Sr3Li2Mg2P4 (P-3m1)
functional: r2SCAN+SOC
electron effective mass: 0.43 m_0

WNiB (Cmcm), on the lattice of TaNiB
functional: HSE
electronic density of states near the Fermi level (within about 0.2 eV): 0.369 states/eV per atom

BaSiF6 (R-3m)
functional: TM
calculated minimum direct band gap: 7.787 eV

TiNbMoZn (P4mm), -3% uniaxial strain along [001], other dimensions held
functional: HSE
calculated energy band gap: 0.00 eV

LiBSe2 (I-42d), at 4.5 GPa
functional: r²SCAN
volume: 16.6 Å³ per atom

Al5As3Sb2 (Imm2), +3% biaxial strain in the (001) plane
functional: TM
strain energy E_s: 12.47 meV atom⁻¹
direction-averaged in-plane stress σ_ip (positive for tension): 2.584 GPa

CsInBr2 (R-3m)
functional: r2SCAN+rVV10+SOC
volume: 40.9 Å³ per atom

Nb4W3Al (Pmmm)
functional: MACE-MPA-0 (machine-learned potential)
shear modulus (VRH average): 69.29 GPa
E_VRH: 188.5 GPa
Poisson's ratio (Voigt–Reuss–Hill average): 0.360
speed of sound (longitudinal, polycrystalline): 5.224 km/s
polycrystalline shear wave velocity: 2.441 km/s
Debye temperature derived from elastic moduli: 318.5 K

ZnO (R3m)
functional: r2SCANh
volume: 11.7 Å³ per atom
observed: ZnO (P63mc): volume 11.90 Å³/atom (293 K, diffraction)

Mn3FeNi2 (P4/mmm), -1.5% biaxial strain in the (110) plane
functional: BLYP
remark: doubtful: the cells may be in different spin or electronic states, so their differences needn't come from the stated change
total magnetic moment per atom: 1.98 μB per atom

Ba2Ag (I4/mmm)
functional: r²SCAN
a-axis length: 4.140 Å
c: 15.31 Å
ρ_calc: 4.841 g/cm³
mean nearest-neighbour (NN) spacing: 3.511 Å

Hf2SnS4Se2 (P-3m1), +1.8% shear strain between [0001] and [1-100]
functional: DD-r2SCANH
calculated energy band gap: 1.49 eV